First-principles data

LDA+U predicts that delafossite CuInO<sub>2</sub> has a cell volume per atom of 13.3 Å³/atom. Experimentally, CuInO2 (R-3m) has a volume of 13.60 Å³/atom (diffraction).
r²SCAN+rVV10 predicts that WReSe4 [P-6m2] has a net magnetization of 0.17 μ_B/atom.
GGA-PBEsol predicts that Pt4GeSi3 [Pm] has a formation energy from the elements of -0.68 eV/atom.
revPBE predicts that In2PAs [F-43m] (remark: doubtful: it includes the strain energy of another functional's geometry) has a ΔE vs. R3m order of 0.193 meV/atom.